DFT results

Task: estimate the r²SCAN result for KBaPd$_6$ (P-6m2) (remark: the magnetic order is undecided).
Answer: largest local moment 0.19 μ_B, volume magnetization μ$_{0M}$ 0.01 T, absolute DOS spin polarization at E$_F$ 3 % and min(E$_{non}$-FM) − E$_{FM}$ 0.0 meV per magnetic atom

Task: estimate the r²SCAN result for Mn$_{40}$Fe$_{15}$P (P1).
Answer: largest local moment 3.81 μ_B, volume magnetization μ$_{0M}$ 0.00 T and absolute DOS spin polarization at E$_F$ 0.00 %

Task: estimate the GGA-PBEsol result for Ba$_6$Mg$_{23}$ (Fm-3m) (remark: the magnetic order is undecided).
Answer: largest local moment 0.03 μ_B, volume magnetization μ$_{0M}$ 0.01 T and absolute DOS spin polarization at E$_F$ 0.00 %

Q: What does r2SCAN+rVV10 give for In6IrO12 (R-3)?
A: The largest local moment is 1.14 μ_B, the volume magnetization μ$_{0M}$ is 0.00 T and the min(E$_{non}$-FM) − E$_{FM}$ is -5 meV per magnetic atom.

Task: estimate the r2SCAN+rVV10 result for EuGe15SiTe31 (P1) (remark: the magnetic order is undecided).
Answer: largest local moment 6.84 μ_B, volume magnetization μ$_{0M}$ 0.05 T and min(E$_{non}$-FM) − E$_{FM}$ 0.0 meV per magnetic atom

Q: What does r²SCAN give for Lu3Al3Ti2O12 (Ia-3d) (remark: the magnetic order is undecided)?
A: The largest local moment is 0.69 μ_B and the volume magnetization μ$_{0M}$ is 0.03 T.

Task: estimate the r²SCAN result for PdAlO$_4$ (Cmmm).
Answer: largest local moment 0.18 μ_B, volume magnetization μ$_{0M}$ 0.17 T, absolute DOS spin polarization at E$_F$ 62 % and min(E$_{non}$-FM) − E$_{FM}$ 5 meV per magnetic atom

Q: What does r²SCAN give for Li$_4$Co$_2$Al$_5$ (Cmcm) (remark: the magnetic order is undecided)?
A: The largest local moment is 0.58 μ_B, the volume magnetization μ$_{0M}$ is 0.00 T, the absolute DOS spin polarization at E$_F$ is 0.00 % and the min(E$_{non}$-FM) − E$_{FM}$ is -4 meV per magnetic atom.

Q: What does HSE give for Rb$_2$NaGdH$_6$ (Fm-3m) (remark: the magnetic order is undecided)?
A: The largest local moment is 6.85 μ_B, the volume magnetization μ$_{0M}$ is 0.00 T and the min(E$_{non}$-FM) − E$_{FM}$ is 0.0 meV per magnetic atom.

Task: estimate the r²SCAN result for CoIr$_2$Zn (P-6m2).
Answer: largest local moment 2.18 μ_B, volume magnetization μ$_{0M}$ 0.63 T, absolute DOS spin polarization at E$_F$ 8 % and min(E$_{non}$-FM) − E$_{FM}$ 46 meV per magnetic atom

Experiment gives YTiO3 (Pnma) an ordered moment of 0.753 μB (for Ti, 2 K, neutron powder diffraction) and a saturation moment per atom of 0.168 μB (orthorhombic GdFeO3-type perovskite, single crystal, 5 K, SQUID magnetometry).
Q: What does r²SCAN give for perovskite YTiO3 (Pnma)?
A: The largest local moment is 0.65 μ_B, the volume magnetization μ$_{0M}$ is 0.20 T and the min(E$_{non}$-FM) − E$_{FM}$ is 10 meV per magnetic atom.

Q: What does HSE give for alpha-Ti$_2$O$_3$?
A: The largest local moment is 0.59 μ_B and the volume magnetization μ$_{0M}$ is 0.00 T.

Task: estimate the r²SCAN result for MnTi$_2$O$_5$ (C2/c).
Answer: largest local moment 4.07 μ_B, volume magnetization μ$_{0M}$ 0.00 T and min(E$_{non}$-FM) − E$_{FM}$ -22 meV per magnetic atom

Q: What does r²SCAN give for Mn8Ru6Si4Bi5 (Cmmm)?
A: The largest local moment is 3.82 μ_B, the volume magnetization μ$_{0M}$ is 0.00 T, the absolute DOS spin polarization at E$_F$ is 0.00 % and the min(E$_{non}$-FM) − E$_{FM}$ is -18 meV per magnetic atom.

Task: estimate the r²SCAN result for RbMnZnAs$_2$ (Pnma).
Answer: largest local moment 3.84 μ_B, volume magnetization μ$_{0M}$ 0.00 T, absolute DOS spin polarization at E$_F$ 0.00 % and min(E$_{non}$-FM) − E$_{FM}$ -8 meV per magnetic atom

Q: What does r²SCAN give for UAl$_3$ (I4/mmm)?
A: The largest local moment is 2.42 μ_B, the volume magnetization μ$_{0M}$ is 0.00 T, the absolute DOS spin polarization at E$_F$ is 0.00 % and the min(E$_{non}$-FM) − E$_{FM}$ is -129 meV per magnetic atom.